At the PET-OMAD-S (machine-learned potential) level, Ti3PtSi4 [Pm] shows a formation enthalpy of -0.7 eV per atom.

At the WC level, lanthanum orthoniobate [P-4m2] shows a calculated E_gap of 1.4 eV. In the lab, LaNbO4 (monoclinic fergusonite, C2/c) shows a band gap of 4.35 eV (powder, UV-vis diffuse reflectance).

According to GFN1-xTB (tight binding), SnGe7Si4 [Cm] (remark: without LO-TO splitting) has a highest Γ-point phonon frequency of 420 cm⁻¹.

At the PET-OMat-S (machine-learned potential) level, Lu3Mn3Ga2Si [P-6] shows a lowest zone-center optical phonon frequency (negative if imaginary) of 82.87 cm⁻¹.

According to PBE+D3(BJ), HfPtSe4 [P2/m] has a cell volume per atom of 22 Å³/atom.

According to GFN1-xTB (tight binding), Bi5SbSe2Te7 [P3m1] (biaxially strained by +1% in the (0001) plane) has a cell volume per atom of 29 Å³/atom.

At the PBE level, LuNi4Sn [F-43m] (biaxially strained by -0.5% in the (001) plane) shows an average DOS within approximately ±0.2 eV of the Fermi level of 0.849 states/eV per atom.

According to PET-OMat-S (machine-learned potential), GeSi2O6 [C2] (+3% axial strain along [100] at fixed cross-section) has a lowest zone-center optical phonon frequency (negative if imaginary) of 111.9 cm⁻¹.

According to r2SCAN, KScSn2O6 [P4/mmm] has a formation enthalpy of -2.1 eV per atom.

According to rev-vdW-DF2, Sn2Ge2SSe3 [Pm] (+2.4% biaxial strain in the (001) plane) has a unit-cell edge length a of 4.570 Å, a b of 4.080 Å, a unit-cell parameter c of 11.01 Å, a theoretical density of 5.270 g/cm^3, a mean nearest-neighbour (NN) spacing of 2.642 Å and a smallest first-neighbour distance of sulfur of 2.418 Å.

At the PBEsol level, BaTeO3 [P21/m] shows a unit-cell edge length a of 4.509 Å, a b of 5.948 Å, a unit-cell parameter c of 7.029 Å, a theoretical density of 5.734 g/cm^3, a mean nearest-neighbour (NN) spacing of 2.053 Å and a lattice angle β of the conventional cell of 106.0 deg. As measured, it has a = 4.633, b = 5.943, c = 7.104 Å (X-ray diffraction, on the paper's own axes).

At the PBE level, pyrochlore silver metaantimonate shows a cell volume per atom of 14 Å³/atom. When it is measured, the volume is 13.44 Å³/atom (298 K, diffraction).

According to PBEsol, TaCd3 [Pm-3m] has an average DOS within approximately ±0.2 eV of the Fermi level of 0.352 states/eV per atom and an avg. Fermi velocity vF of 5.499 10⁵ m/s.

According to PBEsol, KScHf2O6 [Amm2] has a cell volume per atom of 14 Å³/atom.

At the PBE level, HoCo5Ga [Pnma] shows a unit-cell edge length a of 7.863 Å, a b of 4.769 Å and a unit-cell parameter c of 10.03 Å.

According to optB88-vdW, MoReS3Se [P3m1] (biaxially strained by -0.5% in the (0001) plane) has a calculated E_gap of 0.0 eV.

At the PET-OMAD-S (machine-learned potential) level, TiNbCN [P4/mmm] shows a modulus of rigidity (Hill average) of 155.6 GPa, an E_VRH of 392.6 GPa, a C11 of 477.1 GPa, a C12 of 234.9 GPa, a C13 of 113.2 GPa and a C33 of 599.4 GPa. In experiments on TiNbCN (alloy, Fm-3m), the Young's modulus is 460 GPa (sound velocity).

According to GW (G0W0@PBEsol), wurtzite GaP [P63mc] (+1% biaxial strain in the (10-10) plane) has a calculated Eg (direct) of 2.100 eV. Experimentally, GaP (P63mc) has a band gap of 2.19 eV (nanostructure, film, 10 K, photoluminescence excitation).

At the MACE-MPA-0 (machine-learned potential) level, lithium metaarsenite [R-3m] shows a modulus of rigidity (Hill average) of 19.72 GPa, an E_VRH of 54.07 GPa, a C11 of 124.1 GPa, a C12 of 58.08 GPa, a C13 of 41.30 GPa and a C33 of 104.7 GPa.

According to HSEsol, K3Cl2I [P-6m2] (P = 4 GPa) has a calculated Eg (direct) of 4.508 eV.

At the TPSS level, Ga2YB3N6 [P3m1] shows an electron effective mass m* of 1.79 m_0.

According to MACE-MPA-0 (machine-learned potential), CoRuNi2Ge4 [Pm] has a formation enthalpy of -0.3 eV per atom.

At the PBEsol level, YSc2GaN4 [I-4m2] shows a cell volume per atom of 12 Å³/atom.

According to LDA, TiW2ZrSi4 [Pmm2] (in the TiW2NbSi4 lattice) has a mean nearest-neighbour (NN) spacing of 2.528 Å and a mean distance between the zirconium site and the 12 closest atoms of 2.809 Å.